As measured, Pt3Te4 (R-3m) has a = 3.99, c = 35.4 Å (trigonal layered mitrofanovite, single crystal, hexagonal setting, synchrotron X-ray diffraction). r2SCAN+rVV10 predicts that mitrofanovite Pt3Te4 has a lattice constant a of 4.000 Å, a lattice constant c of 36.06 Å, a density of 10.92 g/cm³ and a mean distance to the nearest neighbour of 2.645 Å.